First-principles data

- AlGaInSb3 (P3m1), substitutional Si impurity at the Al site, substitution level 1/4: GGA-PBEsol unit-cell edge length a 4.446 Å, c-axis lattice parameter 10.83 Å, average distance from the dopant site to its 4 nearest neighbors 2.660 Å, atomic volume change ΔΩ/Ω_0 0.254 %
- In2AlAs2Sb (P3m1), Si substituting for Al, 1 in 4: r²SCAN unit-cell edge length a 4.342 Å, c-axis lattice parameter 10.59 Å, average distance from the dopant site to its 4 nearest neighbors 2.585 Å, atomic volume change ΔΩ/Ω_0 0.247 %
- TiZrSr2O6 (I4/m): GGA-PBE unit-cell edge length a 5.688 Å, c-axis lattice parameter 8.162 Å, density ρ 5.161 g/cc, avg. NN distance r_NN 2.125 Å, min. internuclear distance 1.982 Å
- InGa2N3 (R3), substitutional As impurity at the N site (site 1 of 4), substitution level 1/12: r²SCAN unit-cell edge length a 5.858 Å, c-axis lattice parameter 16.37 Å, average distance from the dopant site to its 4 nearest neighbors 2.394 Å, atomic volume change ΔΩ/Ω_0 5.865 %
- Ba3Al2Si2 (Immm): GGA-PBEsol unit-cell edge length a 4.269 Å, unit cell dimension b 5.019 Å, c-axis lattice parameter 19.89 Å, density ρ 4.068 g/cc, avg. NN distance r_NN 2.938 Å, min. internuclear distance 2.529 Å [experiment: a = 4.204, b = 5.081, c = 19.57 Å (diffraction, on the paper's own axes)]
- cinnabar CdTe (P3121): GGA-PBEsol unit-cell edge length a 4.519 Å, c-axis lattice parameter 10.28 Å
- MoWSTe3 (Pmc21): rev-vdW-DF2 unit-cell edge length a 3.437 Å, unit cell dimension b 5.943 Å, c-axis lattice parameter 13.97 Å, density ρ 8.083 g/cc, avg. NN distance r_NN 2.575 Å, mean interlayer distance 6.987 Å
- sinoite (disilicon dinitride oxide), substitutional B impurity at the Si site, substitution level 1/12: GGA-PBE unit-cell edge length a 8.894 Å, unit cell dimension b 5.491 Å, c-axis lattice parameter 4.861 Å, average distance from the dopant site to its 4 nearest neighbors 1.563 Å, atomic volume change ΔΩ/Ω_0 -2.520 %
- BiSbAs2O8 (Pm): GGA-PBEsol unit-cell edge length a 4.804 Å, unit cell dimension b 7.155 Å, c-axis lattice parameter 5.183 Å, density ρ 5.722 g/cc, avg. NN distance r_NN 1.766 Å, lattice angle β of the conventional cell 97.50 degrees
- W2MoSi4Ge2 (C2): GGA-PBE unit-cell edge length a 4.684 Å, unit cell dimension b 8.152 Å, c-axis lattice parameter 6.699 Å
- rock-salt scandium(III) nitride (Fm-3m): GGA-PBEsol unit-cell edge length a 4.472 Å, density ρ 4.378 g/cc, avg. NN distance r_NN 2.236 Å, avg. distance from N to its 6 NNs 2.236 Å [experiment: a = 4.502 Å (rocksalt), density 4.21 g/cm³ (cubic, theoretical (fully dense) density)]
- Fe2YSi2 (I4/mmm), substitutional Pt impurity at the Fe site, substitution level 1/10: GGA-PBEsol unit-cell edge length a 3.932 Å, c-axis lattice parameter 9.499 Å, average distance from the dopant site to its 4 nearest neighbors 2.372 Å, atomic volume change ΔΩ/Ω_0 1.369 %
- zinc-blende ZnS (F-43m), substitutional N impurity at the S site, 6.25% N substitution: GGA-PBE unit-cell edge length a 5.389 Å, average distance from the dopant site to its 4 nearest neighbors 1.978 Å, atomic volume change ΔΩ/Ω_0 -3.216 %
- cadmium monosulfide (R3m), with -0.75% equibiaxial strain applied parallel to (111): GGA-PBEsol unit-cell edge length a 4.094 Å, c-axis lattice parameter 10.14 Å
- HfAl, (11-20) film, about 8 Å thick: GGA-PBE unit-cell edge length a 4.850 Å, unit cell dimension b 5.304 Å, avg. NN distance r_NN 2.849 Å, height difference Δz between the highest and lowest atoms 5.912 Å
- W2Co2BP (Pmn21): GGA-PBEsol unit-cell edge length a 3.392 Å, unit cell dimension b 5.821 Å, c-axis lattice parameter 6.648 Å, density ρ 13.34 g/cc, avg. NN distance r_NN 2.225 Å, min. internuclear distance 2.124 Å